{"compound": "orthorhombic GaTeCl", "space_group": "Pnnm", "system": "T = 600 K", "method": "r²SCAN+rVV10", "frequency below which heat is carried in 100 nm grains (50%) [cm-1]": 41, "frequency below which heat is carried in 100 nm grains (90%) [cm-1]": 96}
{"compound": "orthorhombic Sr₂SnS₄", "space_group": "Ama2", "method": "r²SCAN and r²SCAN+rVV10", "remark": "signs depend on the cell's orientation", "ions' part of the Pockels coefficient (r42) [pm/V]": 0.82, "ions' part of the Pockels coefficient (r23) [pm/V]": 0.09, "ions' part of the Pockels coefficient (r13) [pm/V]": -0.59, "ions' part of the Pockels coefficient (r33) [pm/V]": 1.08, "ions' part of the Pockels coefficient (r51) [pm/V]": -0.03}
{"compound": "tetragonal GaSnMoO₆", "space_group": "P4₂nm", "method": "r²SCAN+U", "formation energy [eV/atom]": -2.0}
{"compound": "Tl6ICl5", "space_group": "C2/m", "method": "r²SCAN+rVV10", "remark": "has imaginary modes", "most imaginary phonon frequency [cm-1]": -22, "highest phonon frequency [cm-1]": 171, "highest longitudinal phonon frequency at gamma [cm-1]": 171}
{"compound": "orthorhombic Sr₃GaP₃", "space_group": "Cmce", "method": "r²SCAN and r²SCAN+rVV10", "electronic permittivity": 7.63, "ionic permittivity": 8.49, "refractive index": 2.76, "birefringence": 0.128, "reflectance below the gap": 0.219, "electronic polarisability [Å³ per formula unit]": 30.4}
{"compound": "cubic IrPS", "space_group": "P2₁3", "method": "DFT (r2SCAN)", "electronic permittivity": 13.0, "ionic permittivity": 2.60, "refractive index": 3.61, "birefringence": 0.000, "reflectance below the gap": 0.320, "electronic polarisability [Å³ per formula unit]": 8.69}
{"compound": "triclinic La₂Mo₂O₉", "space_group": "P1", "system": "electrons in the conduction band", "method": "r²SCAN + SOC", "remark": "The electrons are so heavy that they may hop rather than move in bands, which the calculation assumes", "highest power factor over relaxation time (300 K) [×10¹⁰ W/(m K² s)]": 1.7, "highest power factor over relaxation time (600 K) [×10¹⁰ W/(m K² s)]": 1.5, "highest power factor over relaxation time (900 K) [×10¹⁰ W/(m K² s)]": 1.8}
{"compound": "orthorhombic BiInO₃", "space_group": "Pnma", "system": "mobile holes (h⁺)", "method": "HSE06 + SOC", "Seebeck coefficient at 300 K (doping 1e+18 per cm³) [μV/K]": 683, "Seebeck coefficient at 300 K (doping 1e+19 per cm³) [μV/K]": 485, "Seebeck coefficient at 300 K (doping 1e+20 per cm³) [μV/K]": 290, "Seebeck coefficient at 300 K (doping 1e+21 per cm³) [μV/K]": 118}
{"compound": "Ca2Mg2As2O", "space_group": "I4/mmm", "system": "at 600 K", "method": "DFT (r2SCAN)", "frequency below which heat is carried (50%) [cm-1]": 91, "frequency below which heat is carried (90%) [cm-1]": 193}
{"compound": "cherepanovite (RhAs)", "method": "DFT (r2SCAN)", "zero point swelling [% of volume]": 0.39, "volume at 300 K [Å³/atom]": 15.78, "density at 300 K [g/cm³]": 9.35, "static bulk modulus [GPa]": 171, "bulk modulus at 0 K [GPa]": 168, "bulk modulus at 300 K [GPa]": 162, "experimental value": "volume 15.09 Å³/atom (diffraction), density 9.72 g/cm³ (cherepanovite)"}
{"compound": "HgF2", "space_group": "Fm-3m", "method": "DFT (r2SCAN)", "vibrational free energy (50 K) [meV/atom]": 33, "vibrational free energy (100 K) [meV/atom]": 29, "vibrational free energy (200 K) [meV/atom]": 9, "vibrational free energy (298 K) [meV/atom]": -21, "vibrational free energy (600 K) [meV/atom]": -155, "vibrational free energy (1000 K) [meV/atom]": -392}
{"compound": "triclinic CeB₂O₄Cl", "space_group": "P1̄", "method": "hybrid DFT (HSE06)", "electronic permittivity": 3.19, "refractive index": 1.79, "birefringence": 0.050, "reflectance below the gap": 0.080, "electronic polarisability [Å³ per formula unit]": 10.8}
{"compound": "Nd2AlO3N", "space_group": "I4mm", "method": "DFT (r2SCAN)", "rms displacement at 298 K (N, c) [Å]": 0.060, "rms displacement at 298 K (N, perpendicular to c) [Å]": 0.079}
{"compound": "monoclinic Cu₂CdSiSe₂S₂", "space_group": "C2", "system": "mobile holes (h⁺)", "method": "HSE06 + SOC", "Seebeck coefficient at 900 K (doping 1e+18 per cm³) [μV/K]": 746, "Seebeck coefficient at 900 K (doping 1e+19 per cm³) [μV/K]": 549, "Seebeck coefficient at 900 K (doping 1e+20 per cm³) [μV/K]": 356, "Seebeck coefficient at 900 K (doping 1e+21 per cm³) [μV/K]": 187}
{"compound": "monoclinic Ba₂Cd(BO₃)₂", "space_group": "C2/m", "system": "T = 600 K", "method": "DFT (r2SCAN)", "lattice thermal conductivity within one 100 nm grain (a) [W/(m K)]": 1.3, "lattice thermal conductivity within one 100 nm grain (b) [W/(m K)]": 1.4, "lattice thermal conductivity within one 100 nm grain (c) [W/(m K)]": 1.0}
{"compound": "monoclinic Cu₂MnSnTe₂Se₂", "space_group": "C2", "system": "T = 300 K", "method": "r²SCAN+rVV10", "lattice thermal conductivity within one 100 nm grain (a) [W/(m K)]": 2.2, "lattice thermal conductivity within one 100 nm grain (b) [W/(m K)]": 2.5, "lattice thermal conductivity within one 100 nm grain (c) [W/(m K)]": 2.5}
{"compound": "monoclinic Bi₄Ti₃O₁₂", "space_group": "Cc", "method": "DFT (r2SCAN)", "spontaneous polarisation [μC/cm²]": 64.4, "switching barrier upper bound [meV/atom]": 16.6, "polar well depth upper bound [meV/atom]": 6.3, "ideal switching field upper bound [MV/cm]": 12.5, "non-polar reference's energy above the crystal [meV/atom]": 6.3, "experimental value": "Bi4Ti3O12 (ferroelectric monoclinic B1a1, Pc): spontaneous polarisation 50 μC/cm²"}
{"compound": "BaHg2O2Cl2", "space_group": "P4/mbm", "system": "at 300 K", "method": "DFT (r2SCAN)", "lattice thermal conductivity [W/(m K)]": 1.1, "isotopically pure lattice thermal conductivity [W/(m K)]": 1.1, "lattice thermal conductivity in 100 nm grains [W/(m K)]": 0.87, "lattice thermal diffusivity [mm²/s]": 0.64, "isochoric heat capacity [MJ/(m³ K)]": 1.71, "heat capacity weighted anharmonic linewidth percent of frequency": 4.5}
{"compound": "Nb3TeI7", "space_group": "P3m1", "method": "r²SCAN+rVV10 and r²SCAN", "largest longitudinal e [C/m²]": 0.25, "largest longitudinal d [pC/N]": 8.3, "largest shear d [pC/N]": 7.8, "size of hydrostatic d [pC/N]": 6.7, "largest longitudinal g [mV m/N]": 121, "largest thickness coupling k2 [%]": 2.9}
{"compound": "YMnAlS4", "space_group": "Imma", "method": "DFT (r2SCAN)", "mean phonon frequency (Y) [cm-1]": 149, "mean phonon frequency (Mn) [cm-1]": 121, "mean phonon frequency (Al) [cm-1]": 302, "mean phonon frequency (S) [cm-1]": 235}
{"compound": "hexagonal TbAuSn", "space_group": "P6₃mc", "method": "hybrid DFT (HSE06)", "undoped Seebeck coefficient (a, 300 K) [μV/K]": -12, "undoped Seebeck coefficient (a, 600 K) [μV/K]": -16, "undoped Seebeck coefficient (a, 900 K) [μV/K]": -13, "undoped Seebeck coefficient (c, 300 K) [μV/K]": -26, "undoped Seebeck coefficient (c, 600 K) [μV/K]": -43, "undoped Seebeck coefficient (c, 900 K) [μV/K]": -52}
{"compound": "orthorhombic MgNiSnO₄", "space_group": "Imma", "system": "T = 300 K", "method": "r²SCAN+U", "frequency below which heat is carried (50%) [cm-1]": 65, "frequency below which heat is carried (90%) [cm-1]": 152}
{"compound": "Sr6CaZr(BO3)6", "space_group": "R-3", "method": "DFT (r2SCAN)", "strongest infrared line [cm-1]": 1158, "strongest infrared line's intensity [km/mol]": 7068, "total infrared intensity [km/mol]": 25673, "highest polar longitudinal frequency [cm-1]": 1380}
{"compound": "monoclinic Al₁₀Si₂O₁₉", "space_group": "Pm", "method": "DFT (r2SCAN)", "electronic permittivity": 2.64, "ionic permittivity": 3.72, "refractive index": 1.63, "birefringence": 0.034, "reflectance below the gap": 0.057, "electronic polarisability [Å³ per formula unit]": 29.1}
{"compound": "trigonal LaSnSbO₆", "space_group": "P312", "method": "DFT (r2SCAN)", "band edge's slope at 300 K (valence edge at a fixed lattice) [meV/K]": 0.66, "band edge's zero point shift (valence edge at a fixed lattice) [meV]": 357, "band edge's shift at 300 K (valence edge at a fixed lattice) [meV]": 483}
{"compound": "orthorhombic AgNb₃O₈", "space_group": "Ibam", "method": "r²SCAN + SOC", "undoped carriers of each sign (900 K) [per cm³]": 6.8e+15}
{"compound": "monoclinic Cr₂VS₄", "space_group": "C2/m", "system": "T = 300 K", "method": "DFT (r2SCAN)", "lattice thermal conductivity (a) [W/(m K)]": 11, "lattice thermal conductivity (b) [W/(m K)]": 17, "lattice thermal conductivity (c) [W/(m K)]": 14}
{"compound": "scheelite-type BaWO₄", "system": "mobile holes (h⁺)", "method": "r²SCAN + SOC", "remark": "The holes are so heavy that they may hop rather than move in bands, which the calculation assumes", "Seebeck coefficient at 300 K (doping 1e+18 per cm³) [μV/K]": 745, "Seebeck coefficient at 300 K (doping 1e+19 per cm³) [μV/K]": 547, "Seebeck coefficient at 300 K (doping 1e+20 per cm³) [μV/K]": 353, "Seebeck coefficient at 300 K (doping 1e+21 per cm³) [μV/K]": 181}
{"compound": "cubic TaPtGa", "space_group": "F4̄3m", "system": "T = 300 K", "method": "DFT (r2SCAN)", "lattice thermal conductivity [W/(m K)]": 29, "isotopically pure lattice thermal conductivity [W/(m K)]": 30, "lattice thermal conductivity in 100 nm grains [W/(m K)]": 15, "lattice thermal diffusivity [mm²/s]": 14, "isochoric heat capacity [MJ/(m³ K)]": 2.17, "heat capacity weighted anharmonic linewidth percent of frequency": 0.26}
{"compound": "Ca3SbP", "space_group": "Pmmn", "system": "at 300 K", "method": "r²SCAN+rVV10", "median free path (heat carriers) [nm]": 7.1, "median speed (heat carriers) [km/s]": 2.4, "median lifetime (heat carriers) [ps]": 3.5}
{"compound": "tetragonal VWMo₆", "space_group": "P4/mmm", "method": "PBEsol + SOC", "plasma energy (a) [eV]": 6.8, "plasma energy (c) [eV]": 6.6}
{"compound": "monoclinic MgFeF₅", "space_group": "P2₁/c", "method": "r²SCAN+U", "isochoric specific heat at 298 K [J/(g K)]": 0.820}